DFT results

Sb2CoFeO6 (#146) / LDA+U / net magnetic moment 0.89 μB/atom
Bi2FeAlO6 (R3) / vdW-DF-C09 / net magnetic moment 0.50 μB/atom
intermetallic GdPtHgCd (#216), +1.6% uniaxial deformation along [111] / DFT-PBE / net magnetic moment 1.79 μB/atom
manganese hafnium oxide MnHfO3 (#161) / DFT (LDA) (remark: not the ground state) / net magnetic moment 1.00 μB/atom
intermetallic CoPt2Cu (#47) / SCAN / net magnetic moment 0.67 μB/atom
lead ruthenium oxide PbRuO3 (#221) / DFT (r2SCAN) / net magnetic moment 0.43 μB/atom
inverse Heusler CoMn2Ge (#216), +1% uniaxial deformation along [001] / DFT-PBEsol (remark: doubtful) / net magnetic moment 0.75 μB/atom; vs lab value: unstrained CoMn2Ge (F-43m): saturation moment per atom = 0.7475 μB (polycrystal, 5 K, SQUID)
calcium nickel iridium oxide Ca3NiIrO6 (#167) / DFT (r2SCAN) / net magnetic moment 0.09 μB/atom
CoNa5SO2 (#123), -1% (001) biaxial strain / revTPSS / net magnetic moment 0.22 μB/atom
chromium molybdenum carbide CrMoC2 (#123) / DFT (LDA) / net magnetic moment 0.39 μB/atom
intermetallic MnFePdPt (#25), constrained to the MnFePdNi lattice / DFT-PBEsol / net magnetic moment 1.61 μB/atom
W3ReSe8 (P-6m2), +0.8% uniaxial strain along [11-20] / DFT (LDA) / net magnetic moment 0.00 μB/atom
B2 NiMn (Pm-3m), at 16 GPa / DFT-PBE / net magnetic moment 2.14 μB/atom
potassium nickel tungsten oxide KNiW2O8 (#164) / DFT (r2SCAN) / net magnetic moment 0.00 μB/atom
cobalt oxide CoO (#166) / DFT-PBEsol / net magnetic moment 0.00 μB/atom
sodium manganese titanium oxide NaMnTi3O8 (#8) / DFT (r2SCAN) / net magnetic moment 0.31 μB/atom
TaMoO4 (P21/c) / DFT (LDA) / net magnetic moment 0.40 μB/atom
Ni2Mn6CN (#123) / revPBE / net magnetic moment 1.75 μB/atom
intermetallic Mn3Fe4Co (#12), +2% uniaxial deformation along [100] / DFT-PBEsol (remark: doubtful) / net magnetic moment 1.70 μB/atom
scandium chromium hydride ScCrH2 (#47), +1% uniaxial deformation along [001] / DFT-PBEsol / net magnetic moment 0.54 μB/atom
Sn2VS5Se (#156) / r2SCAN+rVV10 / net magnetic moment 0.11 μB/atom
Cr2PSb (P-6m2) / DFT (LDA) (remark: not the ground state) / net magnetic moment 1.19 μB/atom
rubidium palladium cobalt fluoride RbPdCoF5 (#74) / PBE+U / net magnetic moment 0.62 μB/atom
FeVP2S6 (#5), -1% (001) biaxial strain / r2SCAN+rVV10 / net magnetic moment 0.10 μB/atom